Calculated properties

PBEsol predicts that CaRuO2Te [P4/mmm] (remark: doubtful) has a largest atomic spin magnetic moment of 0.006 Bohr magnetons. rev-vdW-DF2 predicts that HfTiSe2Te2 [P3m1] (under biaxial strain of -1% in the (0001) plane) has a computed bandgap of 0.00 eV. PBE predicts that iron monosulfide [P4/nmm] (under 2 GPa pressure) (remark: doubtful) has a volume per atom of 16.2 Å³/atom. In experiments on FeS (P4/nmm) at ambient pressure, the volume is 16.98 Å³/atom (diffraction). PBEsol+D3 predicts that Cd4S3Te [P3m1] has a formation energy from the elements of -0.59 eV per atom. PBEsol gives Cs4GaTaCl12 [R-3m] (remark: doubtful) an electron band mass of 2.67 m_e. mBJ predicts that ScInSi2O7 [C2] has a computed bandgap of 5.84 eV. rev-vdW-DF2 predicts that Mo2SSeTe2 [P3m1] (-1% biaxial strain in the (0001) plane) has an elastic strain energy of 2.677 meV/atom and an average in-plane normal stress (+ tensile, − compressive) of -1.939 GPa. PBE gives Mg3SeTe2 [P3m1] an electron band mass of 0.19 m_e. r2SCAN gives HfZrNbN3 [P3m1] (under biaxial strain of +1.2% in the (10-10) plane) a D(E) averaged from about 0.4 eV below to about 0.4 eV above E_F of 0.380 states/eV per atom. r2SCAN+rVV10 gives CoSi [Pnma] a D(E) averaged from about 0.4 eV below to about 0.4 eV above E_F of 0.292 states/eV per atom, a spin polarization P close to the Fermi level of -6.24 % and a largest atomic spin magnetic moment of 0.540 Bohr magnetons. PBE gives 19H-carborundum (under biaxial strain of +1.2% in the (0001) plane) a directional harmonic mean hole mass ⟨1/m_h*⟩⁻¹ of 0.540 m_e, an elastic strain energy of 5.259 meV/atom and an average in-plane normal stress (+ tensile, − compressive) of 6.616 GPa. Measurements on SiC (6H, P63mc) find a hole mass of 1 m_e (p-type, Hall measurements). PBEsol gives RhCo [P3m1] (+2.4% (0001) biaxial strain, out-of-plane dimension fixed) a D(E) averaged from about 0.2 eV below to about 0.2 eV above E_F of 1.381 states/eV per atom, an avg. Fermi velocity v_F of 2.790 10⁵ m/s, a spin polarization P close to the Fermi level of -11.87 %, a largest atomic spin magnetic moment of 1.699 Bohr magnetons, an elastic strain energy of 25.35 meV/atom and an average in-plane normal stress (+ tensile, − compressive) of 13.16 GPa.